RbPSe6 (Pca2_1, no. 29); r2SCAN+D3; formation enthalpy: -0.42 eV atom⁻¹
alpha-SnSe; AM05; calculated direct band gap: 0.59 eV; vs measured: smallest direct gap = 1.2 eV (orthorhombic, 300 K)
orthorhombic BiTaO4; rVV10; formation enthalpy: -2.41 eV atom⁻¹
fluorite-type AuIn2; vdW-DF-cx; aggregate shear modulus: 20.0 GPa; polycrystalline Young's modulus E: 54.3 GPa; isotropic transverse contraction ratio: 0.361; C11: 88.9 GPa; C12: 53.0 GPa; C13: 53.0 GPa
ZnSO4·7H2O (P2_12_12_1, no. 19); optB86b-vdW; aggregate shear modulus: 11.6 GPa; polycrystalline Young's modulus E: 30.7 GPa; isotropic transverse contraction ratio: 0.324; C11: 41.4 GPa; C12: 23.9 GPa; C13: 23.6 GPa
HoNiSb (F-43m, no. 216); vdW-DF2; cell volume per atom: 23.0 Å3/atom; vs measured: volume = 20.74 Å³/atom (diffraction)
Bi2CdS4 (C2/m, no. 12); rev-vdW-DF2; formation enthalpy: -0.48 eV atom⁻¹
eta-TiNi3; MS2; aggregate shear modulus: 113 GPa; polycrystalline Young's modulus E: 290 GPa; isotropic transverse contraction ratio: 0.279; C11: 382 GPa; C12: 148 GPa; C13: 125 GPa
KAg2SbS4 (I-42m); r2SCAN+D3; cell volume per atom: 24.6 Å3/atom; vs measured: volume = 25.01 Å³/atom (diffraction)
Sn2Ta2O7 (Fd-3m); BEEF-vdW; calculated band gap: 1.57 eV
tetragonal LaOCl, with r2SCAN cell and atomic positions; PBE0; calculated band gap: 6.44 eV
Ni3Si (Pm-3m); MS2; cell length a: 3.458 Å; vs measured: a = 3.504 Å (Cu3Au type)